DFT results

AgZn2AlS3O (Cm, #8) / DFT-PBEsol / mean atomic volume 18 A^3/atom
LaTiPt2Ga (I-4m2) / HISS / mean atomic volume 20 A^3/atom
Nb2TiC3 (Immm, #71) / SOGGA / mean atomic volume 11 A^3/atom
Ba2Ni (R-3m, #166) / SevenNet-0 (machine-learned potential) / mean atomic volume 45 A^3/atom
Cs4Cd2SnSi (Amm2) / DFT-PBEsol / mean atomic volume 42 A^3/atom
CaAs2O6 (C2/m) / optB86b-vdW / mean atomic volume 14 A^3/atom
Sn3HfO8 (P-4m2, #115), 2.5 GPa / PET-MAD-S 1.6+D3(BJ) (machine-learned potential) / mean atomic volume 13 A^3/atom
rock-salt aluminum nitride, -3% isotropic strain within the (110) plane / DFT-r2SCAN / mean atomic volume 8 A^3/atom; vs measured: unstrained AlN (P63mc): volume = 10.43 Å³/atom (diffraction)
heazlewoodite-type trinickel diselenide / MACE-MPA-0 (machine-learned potential) / mean atomic volume 15 A^3/atom; vs measured: volume = 15.21 Å³/atom (diffraction)
CuAlO2 (Pna21) / OFR2 / mean atomic volume 11 A^3/atom; vs measured: CuAlO2 (R-3m): volume = 10.04 Å³/atom (diffraction)
Ti2V2Mn (I4/mmm) / DFT-r2SCAN / mean atomic volume 14 A^3/atom
CaAgZnSi2 (I-4m2, #119), -1.5% isotropic strain within the (001) plane / DFT-PBEsol / mean atomic volume 18 A^3/atom
wurtzite cadmium sulphide / WC / mean atomic volume 25 A^3/atom; vs measured: volume = 25.12 Å³/atom (diffraction)
cubic antiperovskite Mg3NSb / PET-OMAD-S (machine-learned potential) / mean atomic volume 16 A^3/atom
W5TaAl2 (P-4m2, #115) / optB88-vdW / mean atomic volume 16 A^3/atom
Cd2Nb2S7 (C2/m, #12) / PET-OMat-S (machine-learned potential) / mean atomic volume 27 A^3/atom